First-principles data

When Ba$_{3}$Au$_{2}$ [R-3, No. 148] (-2% biaxial strain in the (0001) plane) is calculated with PBEsol, the cell volume per atom is 35.3 Å3/atom. When rhombohedral GaLaO$_{3}$ (+2.4% biaxial strain in the (0001) plane) is calculated with HSE06@PBE, the calculated electronic band gap is 4.40 eV. Experimentally, unstrained GaLaO3 (Pnma) has a band gap of 4.4 eV. We ran MACE-MPA-0 (machine-learned potential) on CrN [I4/mmm, No. 139] and found that its Hill-averaged shear modulus G$_{H}$ is 37.95 GPa, its Young's modulus (Voigt–Reuss–Hill average) is 104.8 GPa, its ν$_{VRH}$ is 0.380, its polycrystalline P-wave velocity is 5.565 km s⁻¹, its transverse elastic wave velocity in the polycrystal is 2.448 km s⁻¹ and its θ$_{D}$ from the mean sound velocity is 400.8 K. In the lab, CrN (Fm-3m) shows a Young's modulus of 400 GPa (298 K) and a Poisson's ratio of 0.22 (film). When spinel V$_{3}$O$_{4}$ is calculated with AM05 (remark: doubtful: it includes the strain energy of another functional's geometry), the heat of formation is -2.09 eV per atom. When CaTa$_{2}$O$_{6}$ [P4$_{2}$/mnm, No. 136] is calculated with PBEsol, the lowest optical phonon frequency at Γ (imaginary shown as negative) is 49.33 cm⁻¹. We ran PBE on K$_{3}$LiCr$_{2}$O$_{8}$ [P-3m1, No. 164] and found that its density is 2.715 g cm⁻³, its mean distance to the closest neighbouring atom is 1.934 Å, its cell length a is 5.786 Å, its c-axis length is 7.516 Å and its Li-site bond length averaged over the 6 nearest neighbours is 2.248 Å. We ran PBE on MnCoNi$_{6}$ [C2/m, No. 12] (-0.5% biaxial strain in the (001) plane) and found that its cell length a is 7.884 Å, its lattice parameter b is 3.533 Å, its c-axis length is 7.127 Å, its density is 8.714 g cm⁻³, its mean distance to the closest neighbouring atom is 2.482 Å and its d$_{min}$(Co–first shell) is 2.485 Å. When HfGeSi$_{4}$N$_{8}$ [I-4, No. 82] (-4.5% biaxial strain in the (001) plane) is calculated with PBE0@PBE, the calculated E$_{g}$ (direct) is 4.671 eV. We ran LDA on ordered Sc$_{0.8}$Ga$_{0.2}$N [R-3m, No. 166] (remark: doubtful: the gap is so narrow that the bands may be inverted) and found that its harmonic average of the effective mass of holes over crystal directions is 0.628 mₑ. When Ba$_{2}$HfS$_{4}$ [I4/mmm, No. 139] is calculated with PBE, the heat of formation is -1.96 eV per atom. We ran MACE-MPA-0 (machine-learned potential) on CaPb$_{2}$ [P6$_{3}$/mmc, No. 194] (remark: doubtful) and found that its maximum zone-centre vibrational frequency of the computational cell is 188.5 cm⁻¹. When MoTiN$_{2}$ [P4/mmm, No. 123] is calculated with PBE (remark: without LO-TO splitting), the highest optical phonon frequency at Γ is 495 cm⁻¹. We ran GLLB-SC on GeSi$_{5}$ [Pmma, No. 51] (remark: doubtful) and found that its average electron effective mass is 0.27 mₑ. When fcc Au (at 8 GPa) is calculated with EAM (force field), the cell volume per atom is 17.1 Å3/atom. Experiment gives Au (Fm-3m) at ambient pressure a volume of 16.88 Å³/atom (293 K, diffraction). We ran PET-MAD-S 1.6 (machine-learned potential) on rhombohedral Sb (+1.5% uniaxial strain along [11-20], other dimensions held) (remark: without LO-TO splitting) and found that its highest optical phonon frequency at Γ is 159 cm⁻¹. Measurements on unstrained Sb (rhombohedral beta-antimony, R-3m) find a highest zone-centre phonon of 150.1 cm⁻¹ (Raman microscopy). When VPtSi [F-43m, No. 216] is calculated with PBEsol, the heat of formation is -0.47 eV per atom. When MgZnGe$_{2}$O$_{6}$ [R3, No. 146] (+4.5% biaxial strain in the (0001) plane) is calculated with PBEsol, the E$_{strain}$ is 49.31 meV/atom and the average in-plane stress (σ$_{xx}$ + σ$_{yy}$)/2 (tensile > 0) is 17.23 GPa. We ran r2SCAN on K$_{2}$TaBiO$_{6}$ [Fm-3m, No. 225] (remark: without LO-TO splitting) and found that its highest optical phonon frequency at Γ is 839 cm⁻¹. We ran r2SCAN+rVV10 on VO [I-4m2, No. 119] (on the lattice of FeO) and found that its net spin moment is 0.00 μ_B/atom. We ran PBEsol on rhombohedral BaTiO3 [R3m] (-2% uniaxial strain along [0001]) and found that its calculated E$_{g}$ (direct) is 2.855 eV. Experiment gives unstrained BaTiO3 (tetragonal, P4mm) a smallest direct gap of 3.13 eV (single crystal, 298 K, from k^2 extrapolation, optical absorption edge). When anatase-type SnO$_{2}$ is calculated with HSE06@PBE, the calculated electronic band gap is 3.22 eV. In the lab, SnO2 (P42/mnm) shows a band gap of 3.6 eV (300 K, optical). When Si$_{4}$C$_{3}$Ge [Cm, No. 8] is calculated with PBE, the cell length a is 12.42 Å, the lattice parameter b is 3.222 Å, the c-axis length is 5.821 Å, the density is 3.550 g cm⁻³, the mean distance to the closest neighbouring atom is 1.972 Å and the interaxial angle β in the conventional cell is 117.5 °. When NaLiNb2O6 [R3] (+1.6% biaxial strain in the (0001) plane) is calculated with PBE, the ε$_{zz}$ (z normal to the (0001) plane) is -0.703 %. We ran r2SCAN on scheelite-type KRuO$_{4}$ and found that its calculated electronic band gap is 0.00 eV.